CdZnSSe [R3m], +1% biaxial strain in the (0001) plane by Stillinger-Weber (force field) => energy relative to the unstrained cell 2.052 meV/atom, mean in-plane stress, positive in tension 1.378 GPa
Zr₂Nb₃N₅ (zirconium niobium nitride) [R3̄m, #166], at p = 1.5 GPa by GGA-PBE => computed band gap 0.00 eV
Ga2AlSbAs2 [Cm] by GGA-PBEsol => computed smallest direct gap 0.552 eV
Mo₂SSe₃ [P6̄m2, #187] by GGA-PBE (remark: doubtful: it includes the strain energy of another functional's geometry) => formation energy -0.71 eV per atom
CdCaSbI [Pmm2, #25], at p = 1 GPa by GLLB-SC => electron effective mass 0.25 electron masses
Sb [Pm-3m], started as Pm-3m by PET-MAD-S 1.6 (machine-learned potential) => longitudinal speed of sound in a polycrystal 3.553 km/s, transverse speed of sound in a polycrystal 1.936 km/s, elastic Debye temperature 208.6 K; vs lab value: Sb (R-3m): longitudinal speed of sound = 3.4 km/s, Debye temperature = 211 K (low-temperature value); Sb (α-As type, R-3m): transverse speed of sound = 1800 m/s
CsRbPtI₆ (cesium rubidium platinum iodide) [F4̄3m, #216], (111) biaxial strain, ε = -0.8% by r²SCAN (remark: doubtful) => hole mass (harmonic mean over directions) 0.858 m_e
NiPt [P2], +1.6% uniaxial strain along [001] by MACE-MPA-0 (machine-learned potential) => energy relative to the unstrained cell 2.323 meV/atom, uniaxial stress, positive in tension 3.408 GPa
SnSi₂O₆ [C2, #5] by GGA-PBE => formation energy -2.19 eV per atom
Ba₂HfRuO₆ (barium hafnium ruthenium oxide) [Fm3̄m, #225], +0.75% uniaxial strain parallel to [001] by GGA-PBEsol => density of states within about 0.2 eV of the Fermi level 0.277 states/eV per atom, spin polarisation near the Fermi level -92.66 %, largest spin moment on one atom 1.360 μB, energy relative to the unstrained cell 0.668 meV/atom, uniaxial stress, positive in tension 2.332 GPa
wurtzite InP [P63mc] by PET-MAD-S 1.6+D3(BJ) (machine-learned potential) => bulk modulus 67 GPa; vs lab value: InP (F-43m): bulk modulus = 71 GPa (from measured elastic constants)
CdZn₃S₄ (cadmium zinc sulfide) [P3m1, #156], +1.2% uniaxial strain parallel to [11̄00] by GGA-PBEsol => lattice constant a 3.885 Å, lattice constant c 12.71 Å, density 4.404 g/cm³, mean distance to the nearest neighbour 2.340 Å, shortest distance from S to its first shell of neighbours 2.309 Å, longest distance from S to its first shell of neighbours 2.506 Å
chalcopyrite MgSiP₂ by HSE06@PBE => computed smallest direct gap 1.934 eV; vs lab value: band gap = 2.34 eV (chalcopyrite, UV-vis-NIR transmittance)
PbCP₂H₅I₃ [Amm2, #38] by PBE+D3(BJ) => hole mass (harmonic mean over directions) 0.730 m_e
TiWCo₄ intermetallic [F4̄3m, #216] by GGA-PBEsol => magnetic moment 0.28 μB per atom
MgSn₅O₆ (magnesium tin oxide) [P4mm, #99] by HSE06@PBE => computed band gap 0.91 eV
Ti₃Mo₃Co₇ intermetallic [R3m, #160], (112̄0) biaxial strain, ε = +0.75% by r²SCAN => density of states within about 0.4 eV of the Fermi level 1.297 states/eV per atom, energy relative to the unstrained cell 1.927 meV/atom, mean in-plane stress, positive in tension 3.201 GPa
Cd₈SSe₃Te₄ [C2/m, #12] by GGA-PBEsol => volume 24.3 Å³ per atom
CrWN₂ (chromium tungsten nitride) [Pmm2, #25], +1% uniaxial strain parallel to [010] by GGA-PBE => computed band gap 0.00 eV
NiFe intermetallic [R3̄m, #166] by GGA-PBE => volume 11.3 Å³ per atom; vs lab value: NiFe (P4/mmm): volume = 11.49 Å³/atom (diffraction)
TaVMoO₈ (tantalum vanadium molybdenum oxide) [Cm, #8], at p = 5 GPa by r²SCAN => longest distance from O to its first shell of neighbours 2.100 Å, change in volume -3.029 %
Pt₃Zn₃Sn₂ intermetallic [P6̄m2, #187], (0001) biaxial strain, ε = +3% by GGA-PBE (remark: doubtful) => density of states within about 0.2 eV of the Fermi level 0.400 states/eV per atom
NiGe₂ (nickel germanide) [Cmce, #64], (001) biaxial strain, ε = +1% by vdW-DF-cx => density of states within about 0.4 eV of the Fermi level 0.382 states/eV per atom, mean in-plane stress, positive in tension 1.822 GPa
GaAlSb₂ (gallium aluminum antimonide) [P3m1, #156], (101̄0) biaxial strain, ε = -1.5% by PET-OMAD-S (machine-learned potential) (remark: without LO-TO splitting) => highest zone-center phonon 334 cm⁻¹
LiAuCl₂ (lithium gold chloride) [P3m1, #156] by GGA-PBE => lowest optical phonon at the zone centre (negative if imaginary) -78.53 cm⁻¹
Ba2ZrTiO6 [P4/mmm], -4.5% biaxial strain in the (001) plane, other dimensions held by rigid-ion Morse (force field) => energy relative to the unstrained cell 85.14 meV/atom, mean in-plane stress, positive in tension -25.07 GPa
BiInSTe₂, sheet by GGA-PBE (remark: doubtful) => electron affinity 5.38 eV
Al₄InP₃As₂ [R3m, #160] by GGA-PBE => volume 23.0 Å³ per atom
C15 Al₂Sc, +0.75% uniaxial strain parallel to [111] by GGA-PBEsol => lattice constant a 7.538 Å, density 3.068 g/cm³, mean distance to the nearest neighbour 2.813 Å, shortest distance from Sc to its first shell of neighbours 3.117 Å, longest distance from Sc to its first shell of neighbours 3.279 Å, mean transverse strain -0.153 %; vs lab value: unstrained Al2Sc (Fd-3m): density = 3.017 g/cm³ (X-ray density); unstrained Al2Sc (MgCu2 type, Fd-3m): a = 7.579 Å
P₂S₅ [Fdd2, #43] by GGA-PBE => electron effective mass 0.66 electron masses
AlGa₂As₃ (aluminum gallium arsenide) [P3m1, #156] by LDA => formation energy -0.37 eV per atom
Ni5CoSi2Ge [Amm2], on the lattice of Pd5CoSi2Ge by TPSS => density of states within about 0.2 eV of the Fermi level 0.665 states/eV per atom